Simulation summary

Within PBE, a neutral Cu antisite on the Cd site in half-Heusler CdCuSb (24-atom cell, from the pure elements) is found to have an E_form of 0.39 eV.

ordered AlSb0.75P0.25 [P-43m, No. 215] was studied in HSE06@PBE, where its theoretical band gap E_g equals 1.38 eV.

Within PBE, the MoSi6W2(100) surface [Fmmm, No. 69] (6.8 Å film) is found to have a vacuum work function of 4.29 eV.

cotunnite-type Cl2Sn [Pnma, No. 62] was studied in HSE06@PBE, where its theoretical maximum bandgap in the neighbourhood of the Fermi energy equals 3.921 eV and its theoretical gap between the highest occupied and lowest unoccupied levels equals 3.921 eV. In experiments on it, the band gap is 3.9 eV (300 K, diffuse reflectance).

Within r2SCAN, the CN2NbW2(100) surface [C2, No. 5] (6.1 Å film) is found to have a theoretical band gap E_g of 0.00 eV.

Within PBEsol, BrCl2Na3 [C2/m, No. 12] is found to have an ε_s of 6.4.

Within PBE+rVV10L, BiSb3Te6 [Cm, No. 8] (remark: doubtful: the average over energy may be far from the value at the Fermi level itself, and can even change the other way) is found to have a density of electronic states g(E) within roughly 0.4 eV on either side of the Fermi level of 0.104 states/eV per atom.

Within PBEsol+D3, Sb at the Se position (site 1 of 3) in Al2Se3 [Cc, No. 9] (5.56% Sb) (remark: doubtful) is found to have a total magnetization of the cell of 0.333 μB and a maximum local spin moment of 0.284 μB.